Simulation summary

pyrochlore cadmium pyroniobate by r²SCAN -> cell volume per atom 12.8 Å^3/atom; vs measured: volume 12.67 Å³/atom (diffraction)
Mn2WO7 (P-1) by r²SCAN+U+rVV10 -> cell volume per atom 9.9 Å^3/atom
Mo2Sb3P2 (P1) by r²SCAN+rVV10 -> cell volume per atom 21.6 Å^3/atom
Co₂V₃Si (Fd3̄m) by r²SCAN -> cell volume per atom 12.2 Å^3/atom
Mg₃B₂₀ (R3m) by r²SCAN -> cell volume per atom 8.6 Å^3/atom
FeGeAs (Pmn2₁) by r²SCAN -> cell volume per atom 16.0 Å^3/atom
SrCuZnF7 (Imma) by r²SCAN -> cell volume per atom 13.7 Å^3/atom
MgLi₆F₈ (Fm3̄m) by r²SCAN -> cell volume per atom 8.9 Å^3/atom
Mo₃As₅ (C2/m) by r²SCAN+rVV10 -> cell volume per atom 16.6 Å^3/atom
CuRuO5 (P21/c) by r²SCAN+rVV10 -> cell volume per atom 10.2 Å^3/atom
Ru2O5 (Pbcm) by r²SCAN -> cell volume per atom 10.6 Å^3/atom
Ti₃PdO₈ (P2/m) by HSE -> cell volume per atom 10.3 Å^3/atom